Simulation summary

| Compound | Symmetry | Method | Result | measured |
|---|---|---|---|---|
| Ti2TaB4 | Pmm2 | DFT-PBEsol | lowest principal resistivity ρ_min at 300 K (phonon scattering only) 8.18 μΩ·cm; resistivity anisotropy ρ_max/ρ_min 1.50; resistivity due to phonon scattering at 77 K, calculated with Ziman's formula 0.46 μΩ·cm; temperature coefficient of resistivity (TCR) due to electron-phonon scattering at 300 K 0.512 % per K; Drude scattering time τ at 300 K 31.1 fs; PBEsol plasma energy 4.05 eV | - |
| SbTeI | C2/m | r²SCAN+rVV10 | enthalpy of formation -0.26 eV/atom | formation enthalpy = -55.9 kJ/mol, or -0.193 eV per atom (at 298 K, by electromotive force measurements) |
| germanium tetrachloride | I-43m | r²SCAN+rVV10 | magnetization M 0.00 μ_B/atom | - |
| Lu2AlSi2 | Immm | DFT-r2SCAN | average volume per atom 18.9 Å3/atom | volume = 19.07 Å³/atom (diffraction) |